Computed values

| formula | symmetry | system | measured | functional | remark | result |
|---|---|---|---|---|---|---|
| trigonal InSiTe3 | P-31m | B incorporated on the Si sublattice (B_Si), 1/6 substitution | - | r2SCAN+rVV10 | doubtful | substitution energy 1.03 eV |
| tetragonal SnHf5Sb2 | I4/mcm | (101)-oriented surface, 12.5 Å thick film | - | MGGAC | - | D(E) averaged from about 0.2 eV below to about 0.2 eV above E_F 0.663 states/eV per atom |
| tetragonal AgAu3 | I4/mmm | (100)-oriented surface, 8.1 Å thick film | - | HISS | - | vacuum work function 4.69 eV |
| Cs2VCl4Br2 | I4/mmm | - | - | r2SCAN meta-GGA | doubtful: the run may have ended in a false, metastable or unconverged electronic or spin state | D(E) averaged from about 0.4 eV below to about 0.4 eV above E_F 0.333 states/eV per atom; spin polarisation in the vicinity of the Fermi level 98.66 %; maximum site-projected spin moment 1.079 Bohr magnetons |
| orthorhombic Co5Mo3 | Cmmm | - | - | RPA@PBEsol | doubtful: it includes the strain energy of another functional's geometry | ΔH_f 0.14 eV per atom |
| monoclinic Sn2InAg7 | C2/m | - | - | GAM | - | D(E) averaged from about 0.4 eV below to about 0.4 eV above E_F 0.317 states/eV per atom; ΔH_mix relative to Ag7Sn3 (C2/m) and Ag7In3 (C2/m) 1.461 meV atom⁻¹ |
| orthorhombic Sn5In | Cmmm | (010)-oriented surface, 7.2 Å thick film | - | PET-OMat-S (machine-learned potential) | - | surface energy 0.31 J/m^2 |
| tetragonal ordered SrSe0.8Te0.2 | I4/m | (001)-oriented surface, 12.6 Å thick film | - | r2SCAN meta-GGA | - | surface energy 0.38 J/m^2 |
| trigonal Pt2CoO6 | P-31m | (10-11)-oriented surface, 12.0 Å thick film | - | r2SCAN meta-GGA | - | magnetization M 0.50 μB/atom |
| Au5Cu2 | C2/c | (100) surface, 12.6 Å film | - | HSE06 hybrid DFT | - | D(E) averaged from about 0.2 eV below to about 0.2 eV above E_F 0.224 states/eV per atom |
| monoclinic AlScCu2S2Se2 | C2 | - | - | GGA-PBEsol | - | mean atomic volume 20.7 Å³ per atom |
| monoclinic SnPb2Br6 | C2/m | - | - | GW (G₀W₀@r2SCAN) | - | calculated energy gap 2.98 eV |
| hexagonal Al3RuHf2 | P63/mmc | (10-10)-oriented surface, 9.0 Å thick film | - | GGA-PBEsol | - | D(E) averaged from about 0.2 eV below to about 0.2 eV above E_F 0.840 states/eV per atom |
| monoclinic VWS4 | Cm | - | - | r2SCAN+D3(BJ) | - | D(E) averaged from about 0.2 eV below to about 0.2 eV above E_F 0.430 states/eV per atom |
| tetragonal Cd8Mg | I4/mmm | - | - | SevenNet-l3i5 (machine-learned potential) | - | ΔH_f -0.02 eV per atom |
| orthorhombic Pt2USi2 | Fmmm | - | - | GGA-PBEsol | - | unit cell dimension a 5.556 Å; b lattice parameter 5.782 Å; cell parameter along the c axis 10.28 Å |
| tetragonal Zn5Pd4Hf | P4/mmm | (101)-oriented surface, 12.1 Å thick film | - | HSE12 | - | D(E) averaged from about 0.2 eV below to about 0.2 eV above E_F 0.281 states/eV per atom |
| monoclinic ordered Zn0.2Cd0.8Se0.4Te0.6 | Cm | - | - | r2SCAN meta-GGA | - | ΔH_f -0.62 eV per atom |
| triclinic Ga2MgSe2Te2 | P1 | Ca incorporated on the Mg sublattice (Ca_Mg), 1/5 substitution | - | HSE06 hybrid DFT | doubtful: it includes the strain energy of another functional's geometry | substitution energy -0.90 eV |
| orthorhombic Si3Ge2C | Cmc21 | - | - | r2SCAN meta-GGA | - | v_t (polycrystal) 4.716 km s⁻¹; Debye temperature derived from elastic moduli 605.6 K |
| orthorhombic MnB4 (manganese tetraboride) | Pnnm | - | - | HISS | - | magnetization M 0.15 μB/atom |
| Zn3Cu2Au4 | - | slab cut parallel to the (001) plane, thickness: approx. 12 Å, indexing: ordered cell, substitution: Ag for outermost Au | - | HSE06 hybrid DFT | - | calculated energy gap 0.00 eV |
| tetragonal Al2Ga2In3As7 | I-4m2 | - | - | r2SCAN meta-GGA | - | unit cell dimension a 4.135 Å; cell parameter along the c axis 41.15 Å |
| orthorhombic In4RhCa | Pmma | Pb incorporated on the In sublattice (Pb_In) (next to 2 Ca, 8 In and 2 Rh), 1/16 substitution | - | r2SCAN meta-GGA | - | unit cell dimension a 8.675 Å; b lattice parameter 4.316 Å; cell parameter along the c axis 7.441 Å; mean dopant-site bond length (CN = 12) 3.195 Å; change in average atomic volume 0.826 % |
| orthorhombic Hg5O4Cl2 | Ibam | neutral interstitial O (O_i), 44-atom supercell, elemental reference states | - | GGA-PBEsol | - | defect formation enthalpy ΔH_f 1.22 eV |
| tetragonal PtRhScY | P4mm | neutral vacant Pt site (Va_Pt), 32-atom simulation cell | - | r2SCAN meta-GGA | - | average outward displacement of the defect's nearest neighbors -0.013 Å; largest displacement magnitude among host-lattice atoms 0.030 Å |
| Hf2TiN | Immm | (010) surface, 10.2 Å film | - | HSE12s | doubtful: it includes the strain energy of another functional's geometry | surface energy 2.07 J/m^2 |
| Sr3Au2Sn2 | C2/m | neutral Au-on-Sn antisite, 28-atom cell, from the pure elements | - | GGA-PBEsol | - | defect formation enthalpy ΔH_f 0.19 eV |
| triclinic Te2O3F2 | P-1 | Se incorporated on the O sublattice (Se_O) (site 3 of 3), 1/12 substitution | - | HSE06+D3 | - | calculated largest gap near E_F 3.778 eV; calculated energy gap between occupied and unoccupied states 3.778 eV |
| ilmenite NiTiO3 | R-3 | - | volume = 10.08 Å³/atom (diffraction) | GGA-PBEsol | - | mean atomic volume 9.8 Å³ per atom |
| monoclinic Ga5Zn2Ag4 | C2/m | - | - | GGA-PBEsol | - | compression modulus 88 GPa |
| orthorhombic In3Zn4La2Mg | C222 | Hg incorporated on the In sublattice (Hg_In) (4-fold site), 1/9 substitution | - | SG4 | - | D(E) averaged from about 0.4 eV below to about 0.4 eV above E_F 0.437 states/eV per atom |